First-principles data

crystal  symmetry  case  method  remark  result  measured
ordered Si0.5Ge0.5  P21/m  -  DFT-PBEsol  -  theoretical band gap 0.39 eV  Si0.5Ge0.5 (alloy, amorphous): optical gap = 1.45 eV (film, hydrogenated a-Si,Ge:H, about 50 at.% Ge, glow discharge, Tauc plot)
rocksalt CsH  -  -  rev-vdW-DF2  -  volume 32.1 Å³ per atom  volume = 32.40 Å³/atom (diffraction)
InGaNAs  Pmm2  -  PBEsol+D3  -  density of states within about 0.2 eV of the Fermi level 0.242 states/eV per atom; mean Fermi velocity 5.374 10⁵ m/s  -
ordered Ta0.5Nb0.5P  Pmm2  -  DFT (LDA)  doubtful  mean Fermi velocity 3.354 10⁵ m/s  -
Cd4KP3  R-3m  -  DFT (LDA)  -  theoretical band gap 0.00 eV  -
Al2GaN3  Immm  -  hybrid DFT (HSE06)  -  theoretical band gap 4.08 eV  Al2GaN3 (alloy, P63mc): band gap = 4.87 eV (film, optical transmittance and reflectance)
SnInLi2  Fm-3m  -  DFT (LDA)  -  density of states within about 0.2 eV of the Fermi level 0.298 states/eV per atom  -
Fe2OF3  Cmcm  +1% biaxial strain in the (001) plane, other dimensions held  LDA+U  not the ground state  net magnetic moment 1.50 μB per atom  -
ZnGeN2  R3m  at 12 GPa  hybrid DFT (HSE06)  -  theoretical smallest direct gap 0.723 eV  ZnGeN2 (orthorhombic, Pna21) at ambient pressure: band gap = 3.3 eV
WMoO6  Cmcm  -3% biaxial strain in the (001) plane  DFT (LDA)  -  energy relative to the unstrained cell 41.11 meV/atom; mean in-plane stress, positive in tension -17.17 GPa  -
ordered Ge0.9Si0.1  R3m  -  PET-OMAD-S (machine-learned potential)  -  lowest optical phonon at the zone centre (negative if imaginary) 44.26 cm⁻¹  -
GaTaSi  P3212  -  DFT-PBEsol  -  formation energy -0.35 eV per atom  -
Ir2P  Fm-3m  -  PET-OMat-S (machine-learned potential)  -  shear modulus (Hill average) 78.05 GPa; Young's modulus (Hill average) 213.7 GPa; elastic constant C11 552.4 GPa; elastic constant C12 131.8 GPa; elastic constant C44 34.22 GPa; Poisson's ratio (Hill average) 0.369  -
NbAs  I41md  -  PET-OMAD-S (machine-learned potential)  -  volume 17.2 Å³ per atom  volume = 17.39 Å³/atom (diffraction)
zinc-blende GaN  F-43m  -2.4% biaxial strain in the (110) plane  GFN1-xTB (tight binding)  -  volume 12.5 Å³ per atom  unstrained GaN (P63mc): volume = 11.52 Å³/atom (diffraction)
ordered HfSi0.75Ge0.25  P2/m  -  PET-MAD-S 1.6 (machine-learned potential)  -  bulk modulus 118 GPa  -
Ca4PSbO  I4mm  +1.6% biaxial strain in the (001) plane  r²SCAN+rVV10  -  theoretical band gap 1.49 eV  -
WMoS2Te2  P-6m2  +0.8% biaxial strain in the (0001) plane  rVV10  -  lowest optical phonon at the zone centre (negative if imaginary) 26.65 cm⁻¹  -
Ag2Cu3AuSn2  Pm  on the lattice of Ag2Cu3NiSn2  DFT-PBE  -  density of states within about 0.2 eV of the Fermi level 0.253 states/eV per atom  -
RbAu  Pm-3m  on the lattice of CsAu  hybrid DFT (HSE06)  -  theoretical smallest direct gap 2.422 eV  -
Al3Tl3P3SbAs2  P31m  at 4 GPa  B3LYP  -  theoretical smallest direct gap 1.333 eV  -
GaIn2PAs2  Imm2  -  DFT-PBEsol  -  lattice constant a 4.132 Å; lattice constant b 12.48 Å; lattice constant c 5.887 Å; density 5.254 g/cm³; mean distance to the nearest neighbour 2.474 Å  -
ScInCu2O4  P-3m1  on the lattice of Cu2InAlO4  r²SCANh  -  theoretical band gap 1.90 eV  -
cubic Laves phase SrPd2  Fd-3m  -  DFT (r2SCAN)  -  volume 20.3 Å³ per atom  volume = 19.77 Å³/atom (diffraction)
zincblende InSb  F-43m  -  DFT (r2SCAN)  -  density 5.572 g/cm³; mean distance to the nearest neighbour 2.840 Å; lattice constant a 6.558 Å; mean distance from the In site to its 4 nearest neighbours 2.840 Å  density = 5.775 g/cm³ (cubic, 300 K), a = 6.47 Å (zinc blende, principal phase of zone-levelled In-Sb-Te ingot, X-ray diffraction)
Mn3S2Se  I-4m2  -3.6% biaxial strain in the (001) plane  DFT-PBE  not the ground state  volume 23.0 Å³ per atom  -
CoFe2  Fmmm  -  DFT-PBEsol  -  density of states within about 0.2 eV of the Fermi level 0.688 states/eV per atom; mean Fermi velocity 3.818 10⁵ m/s; spin polarisation near the Fermi level -36.53 %; largest spin moment on one atom 2.540 μB  -
PbGeO2  P4/nmm  -  rVV10  -  volume 18.1 Å³ per atom  -
InGaS2  R3m  -  PBE+D3(BJ)  -  hole mass (harmonic mean over directions) 0.308 m_e; shear modulus (Hill average) 18.80 GPa; Young's modulus (Hill average) 47.18 GPa; elastic constant C11 89.95 GPa; elastic constant C12 25.78 GPa  -
Al2Ru  Fddd  +1% uniaxial strain along [100]  DFT-PBEsol  -  energy relative to the unstrained cell 1.223 meV/atom; uniaxial stress, positive in tension 3.054 GPa  -
ordered In0.5Ga0.5P0.5As0.5  Pmm2  +2.4% uniaxial strain along [010]  AM05  -  theoretical smallest direct gap 0.197 eV  -
ordered Ga0.5Al0.5P  P3m1  +1.5% uniaxial strain along [0001]  DFT (LDA)  -  energy relative to the unstrained cell 2.299 meV/atom; uniaxial stress, positive in tension 2.549 GPa  -